First-principles data

InGa2PBi2 (I-4m2) by PBEsol => electronic density of states near the Fermi level (within about 0.2 eV) 0.158 states/eV per atom
cubic lutetium dihydride by PW91 => electronic density of states near the Fermi level (within about 0.2 eV) 0.195 states/eV per atom, mean Fermi velocity ⟨v_F⟩ 7.159 10⁵ m/s
cubic AgCuAl (F4̄3m, cubic), keeping the RuCuAl lattice by PBEsol => electronic density of states near the Fermi level (within about 0.2 eV) 0.354 states/eV per atom, mean Fermi velocity ⟨v_F⟩ 12.07 10⁵ m/s
rhombohedral ZrTiC (R3m, rhombohedral) by LDA (VWN) => electronic density of states near the Fermi level (within about 0.2 eV) 0.559 states/eV per atom, mean Fermi velocity ⟨v_F⟩ 3.141 10⁵ m/s
potarite (PdHg) (P4/mmm, tetragonal) by LDA => electronic density of states near the Fermi level (within about 0.2 eV) 0.270 states/eV per atom, mean Fermi velocity ⟨v_F⟩ 10.03 10⁵ m/s
rock-salt TaC (Fm-3m), at 6 GPa by LDA => electronic density of states near the Fermi level (within about 0.2 eV) 0.296 states/eV per atom, mean Fermi velocity ⟨v_F⟩ 10.08 10⁵ m/s
tetragonal TaMo₃ (P4/mmm, tetragonal) by PBE (remark: doubtful) => electronic density of states near the Fermi level (within about 0.2 eV) 0.521 states/eV per atom, mean Fermi velocity ⟨v_F⟩ 6.624 10⁵ m/s
delta′-NbN (P63/mmc), +2% biaxial strain in the (0001) plane by PBEsol => electronic density of states near the Fermi level (within about 0.2 eV) 0.231 states/eV per atom, mean Fermi velocity ⟨v_F⟩ 4.882 10⁵ m/s, directionally averaged bare plasma frequency 3.699 eV, ω_p (basal plane) 3.438 eV, intraband plasma frequency ω_p (E ∥ c) 4.172 eV, ⟨ρλ⟩ (orientational average) 18.57 10⁻¹⁶ Ω m² [measured: NbN (Fm-3m): plasma energy = 8.89 eV (film, Drude-Lorentz fit to a published dielectric function)]